| compound | space group | method | remark | result | experimental value |
|---|---|---|---|---|---|
| Sm4Sr5K3AsS11 | Pmma | HSE06 | 4f levels left out | calculated lowest direct bandgap 1.85 eV; bandgap calculated with spin–orbit coupling (SOC) 1.80 eV | - |
| BeMgTe2 | Pna21 | HSE06 | - | calculated lowest direct bandgap 3.24 eV; crystal density 4.35 g/cm³; energy above the convex hull of competing phases 38 meV atom⁻¹ | - |
| brizziite (sodium metaantimonate) | - | HSE06 | - | calculated lowest direct bandgap 4.86 eV | band gap = 3.6 eV (ilmenite) |
| dirubidium molybdate | Fd-3m | HSE06 | - | calculated lowest direct bandgap 6.18 eV; bandgap calculated with spin–orbit coupling (SOC) 6.12 eV | - |
| YCuH4 | P4/nbm | HSE06 | - | calculated lowest direct bandgap 1.63 eV; bandgap calculated with spin–orbit coupling (SOC) 1.38 eV | - |
| Nb20EuLi3O31N | P1 | HSE06 | - | calculated lowest direct bandgap 0.64 eV | - |
| V6Ni4Ca5O24 | I4122 | HSE06 | - | calculated lowest direct bandgap 4.36 eV; crystal density 3.95 g/cm³; energy above the convex hull of competing phases -14 meV atom⁻¹ | - |
| Be4Zn2CdMgTe8 | P1 | HSE06 | - | calculated lowest direct bandgap 2.79 eV | - |
| GaAl3O6 | P21/c | HSE06 | - | calculated lowest direct bandgap 5.95 eV; bandgap calculated with spin–orbit coupling (SOC) 5.78 eV; crystal density 4.27 g/cm³; energy above the convex hull of competing phases 11 meV atom⁻¹ | GaAl3O6 (alloy, R-3c): band gap = 7.88 eV (film, XPS energy-loss onset) |
| Mg5Bi2Te2 | P-3m1 | HSE06 | - | calculated lowest direct bandgap 1.43 eV; bandgap calculated with spin–orbit coupling (SOC) 0.48 eV | - |
| Al10Mg3Y6Gd6Si6O48 | R-3 | HSE06 | - | calculated lowest direct bandgap 5.56 eV | - |
| Sr2YTaO6 | P21/c | HSE06 | - | calculated lowest direct bandgap 5.53 eV | band gap = 4.7 eV (powder, diffuse reflectance) |